DFT results

Formula; Space group; System; Functional; Remark; Result; experimental value
BiRb2S4Y; P2/m; -; PBEsol; -; volume per atom 27.2 Å^3/atom; -
BeS3TeZn3; R3m; Cm order with 50% unlike pairs; PET-MAD-S 1.6 (machine-learned potential); -; energy relative to the ordered R3m structure 0.449 meV atom⁻¹; -
PbS3Te2Zn4; I4/mmm; -; MS-PBEl; doubtful: it includes the strain energy of another functional's geometry; ΔEf -0.19 eV/atom; -
MoNi3Pt4; I4/mmm; at 6 GPa; r²SCAN; -; volume per atom 13.3 Å^3/atom; -
Ga6AsP5; C222; -; r²SCAN; doubtful; effective mass of electrons 0.42 m_0; -
chalcopyrite magnesium germanium diarsenide; -; at 0.5 GPa; vdW-DF2; -; "elastic modulus C44 33.39 GPa; Poisson's ratio (Voigt–Reuss–Hill average) 0.269; longitudinal sound velocity vl (polycrystalline) 4.529 km/s; speed of sound (shear waves, polycrystal) 2.546 km/s; θD from elastic constants 280.8 K"; -
GeO8Si3; Cmmm; -; G0W0+BSE; -; real part of the complex refractive index at 589 nm with excitonic effects 1.814; -
barium gallate (BaGa2O4); Pnma; -; MN12-SX; -; computed bandgap 3.93 eV; -
auric chloride (AuCl3); P21/c; +2.25% biaxial strain in the (001) plane, other dimensions held; revPBE0; -; "strong optical absorption onset E_onset at 10 μm⁻¹ 3.562 eV; power reflection coefficient at 589 nm 12.91 %; refractive index n (λ = 589 nm) 2.121; k (589 nm) 0.000; refractive index n (λ = 193 nm) 1.531; k (193 nm) 1.206"; -
CrIrTe; Cmcm; -; SCAN+rVV10; -; volume per atom 19.7 Å^3/atom; -
SSeW; P-6m2; +1% biaxial strain in the (0001) plane; PET-OMat-S+D3(BJ) (machine-learned potential); -; volume per atom 19.0 Å^3/atom; -
Hf3Se5Te3Ti; P3m1; +1.6% uniaxial strain along [1-100]; r2SCAN+D3(BJ); -; "a-axis lattice constant 3.809 Å; cell length c 25.54 Å; crystal density 7.109 g cm⁻³; average nearest-neighbor distance 2.706 Å; shortest center-to-vertex distance in the Te coordination polyhedron 2.807 Å; distance from Te to its farthest first-shell neighbor 2.855 Å"; -
carbon ditelluride (CTe2); P42/mnm; -; rVV10; -; volume per atom 34.9 Å^3/atom; -
iron tribromide (FeBr3); R-3; -; LAK; -; magnetic moment 0.00 μB per atom; -
FeNi2Au; R-3m; +0.75% biaxial strain in the (0001) plane; r²SCAN; -; "DOS near EF (about ±0.2 eV) 0.833 states/eV per atom; average Fermi velocity 3.786 10⁵ m/s; electron spin polarization in an energy window around EF -66.97 %; maximum spin magnetic moment on a single atom 3.122 μB"; -
C6H4BrNO; P21; at 1 GPa; HSE06+D3(BJ); -; computed lowest direct bandgap 2.163 eV; -
TiSe; P-6m2; on the lattice of ZrSe; PET-OMat-S (machine-learned potential); -; "G_VRH 49.99 GPa; VRH Young's modulus 114.9 GPa; elastic modulus C11 108.9 GPa; elastic modulus C12 22.89 GPa; elastic modulus C13 21.92 GPa; elastic modulus C33 144.6 GPa"; -
CuZr; Pm-3m; +4.5% uniaxial strain along [111], other dimensions held; MACE-MPA-0 (machine-learned potential); without LO-TO splitting; highest-frequency Γ mode without LO–TO splitting 121 cm⁻¹; -
Pd12Sc3Ti; P-3m1; -; PBEsol; -; volume per atom 15.1 Å^3/atom; -
CdGeNa2Se3Te; Cm; -; MACE-MPA-0 (machine-learned potential); without LO-TO splitting; highest-frequency Γ mode without LO–TO splitting 250 cm⁻¹; -
Br5InNb; Imma; -; PBEsol; -; volume per atom 36.7 Å^3/atom; -
Cu2In; C2/m; -; r²SCAN; -; volume per atom 15.0 Å^3/atom; -
GaInMgS4; R3m; -; SevenNet-l3i5 (machine-learned potential); -; ΔEf -0.76 eV/atom; -
Co3V; Pm-3m; +0.8% biaxial strain in the (001) plane; MEAM (force field); -; volume per atom 11.3 Å^3/atom; unstrained Co3V (P6/mmm): volume 11.21 Å³/atom (diffraction)
Cd6Hg2S7Se; P3m1; on the lattice of Pb2Cd6S7Se; r²SCAN; -; "average nearest-neighbor distance 2.622 Å; average distance from the Hg site to its 4 nearest neighbors 2.653 Å"; -
C10H10Br2N2Pd; C2/m; -3% biaxial strain in the (100) plane, other dimensions held; PBEsol+DMFT; -; "max. long-lived d moment (PM state) 0.012 μB; largest unscreened (instantaneous) d-shell local moment 0.818 μB"; -
Ba3ScAlO6; Cmmm; -; SevenNet-l3i5 (machine-learned potential); -; "G_VRH 48.39 GPa; VRH Young's modulus 124.3 GPa; Γ-point frequency of the computational cell's topmost phonon branch 641.0 cm⁻¹; energy relative to the ordered Cmcm structure 1.108 meV atom⁻¹; Poisson's ratio (Voigt–Reuss–Hill average) 0.284; longitudinal sound velocity vl (polycrystalline) 5.453 km/s"; -
CoMnY; Pmma; -; OFR2; doubtful: it includes the strain energy of another functional's geometry; ΔEf 0.03 eV/atom; -
pyrite-type MgSe2; Pa-3; -; LDA; -; ΔEf -0.86 eV/atom; -
Co2CrNi9; P4/mmm; -; MGGAC; -; magnetic moment 0.97 μB per atom; -
GeTi2; I4/mcm; -; LDA; -; DOS near EF (about ±0.2 eV) 0.559 states/eV per atom; -
zinc telluride (ZnTe); P6422; -2% biaxial strain in the (10-10) plane; GW (G0W0@HSE06); -; computed lowest direct bandgap 1.500 eV; unstrained ZnTe (F-43m): band gap 2.26 eV (298 K)